WC predicts that wurtzite mercuric telluride has an incompressibility of 42 GPa. Measurements on HgTe (F-43m) find a bulk modulus of 42.3 GPa.